Computed values

orthorhombic In<sub>4</sub>AlP<sub>4</sub>Bi (No. 44) by GFN1-xTB (tight binding) → volume 28 Å³/atom
MgCd3S4 (P3m1), +1.5% uniaxial strain along [0001] by GGA-PBEsol → energy relative to the unstrained cell 1.083 meV/atom, uniaxial stress, positive in tension 0.977 GPa
NiAs-type CuSn (No. 194), under biaxial strain of +2% in the (0001) plane by GGA-PBEsol → volume 19 Å³/atom; vs measured: unstrained CuSn (P63/mmc): volume = 19.33 Å³/atom (diffraction)
tetragonal AlGa<sub>2</sub>BN<sub>4</sub> (No. 111), under biaxial strain of -0.75% in the (001) plane by GGA-PBEsol → theoretical smallest direct gap 2.926 eV